PBEsol predicts that hexagonal PtCoAl in No. 189 has a density of states within about 0.2 eV of the Fermi level of 0.675 states/eV per atom, a spin polarisation near the Fermi level of -42.83 %, a shear modulus (Hill average) of 44.18 GPa, a Young's modulus (Hill average) of 123.0 GPa, a largest spin moment on one atom of 1.127 μB and an energy relative to the C2/m structure of 188.2 meV/atom.
WC gives Cu5AgNi2 in I4/mmm (remark: doubtful: it includes the strain energy of another functional's geometry) a formation energy of 0.08 eV per atom.
r2SCAN gives rhombohedral Mg2Cd3Se3Te2 in No. 160 (-3% biaxial strain in the (10-10) plane) a lattice constant a of 4.492 Å, a lattice constant c of 52.32 Å, a density of 4.943 g/cm³, a mean distance to the nearest neighbour of 2.629 Å, a shortest distance from Mg to its first shell of neighbours of 2.531 Å and a longest distance from Mg to its first shell of neighbours of 2.729 Å.
LDA predicts that triclinic Nb3MoAl4 in No. 2 has a density of states within about 0.4 eV of the Fermi level of 0.712 states/eV per atom.
HSEsol gives monoclinic PtZn2Ag2 in No. 8 a volume of 15.0 Å³ per atom.
PET-OMAD-S (machine-learned potential) predicts that monoclinic ZnMg2S2Se in No. 5 has a shear modulus (Hill average) of 38.83 GPa, a Young's modulus (Hill average) of 98.16 GPa, a Poisson's ratio (Hill average) of 0.264, a longitudinal speed of sound in a polycrystal of 5.611 km/s, a transverse speed of sound in a polycrystal of 3.178 km/s and an elastic Debye temperature of 397.8 K.
r2SCAN predicts that tetragonal AgNaIn2Te4 in No. 121 (on the lattice of AgCuIn2Te4) has an onset of strong absorption (10 per μm) of 1.892 eV, a reflectance at 589 nm of 26.56 %, a refractive index at 589 nm of 2.967, an extinction coefficient at 589 nm of 0.651, a refractive index at 193 nm of 1.721 and an extinction coefficient at 193 nm of 2.212.
HSE06 predicts that trigonal V3MoN2 in No. 156 has a calculated band gap of 0.00 eV.
rVV10 predicts that triclinic C5H13N3O3 in No. 2 (+2% biaxial strain in the (001) plane, other dimensions held) (remark: doubtful: a control may not isolate what it is meant to, or may not be quite as described) has a mean electron effective mass of 8.96 electron masses.
PBEsol predicts that tetragonal Ti2Fe2Rh2ZnAl in No. 115 has an elastic constant C13 of 154.5 GPa, an elastic constant C33 of 319.5 GPa, an elastic constant C44 of 106.1 GPa, a largest spin moment on one atom of 0.179 μB, a Poisson's ratio (Hill average) of 0.301 and a longitudinal speed of sound in a polycrystal of 6.408 km/s.
r2SCAN gives tetragonal Ni2AuZn in No. 139 (-0.75% biaxial strain in the (001) plane) a strain normal to the (001) plane of 1.288 %.
SCAN gives trigonal BaPb2Te3 in No. 164 (remark: doubtful: it includes the strain energy of another functional's geometry) a formation energy of -0.90 eV per atom.
r2SCAN gives trigonal Rh2Cu4Al9 in No. 164 a density of states within about 0.4 eV of the Fermi level of 0.190 states/eV per atom.
LDA gives tetragonal YSi2 a volume of 18.2 Å³ per atom. Measurements on YSi2 (P6/mmm) find a volume of 17.53 Å³/atom (diffraction).
HSE06@PBE predicts that PbGe3O8 in C2/m (+0.8% uniaxial strain along [010]) has a calculated smallest direct gap of 1.999 eV.
LDA gives tetragonal In2WO6 in No. 121 a volume of 12.4 Å³ per atom.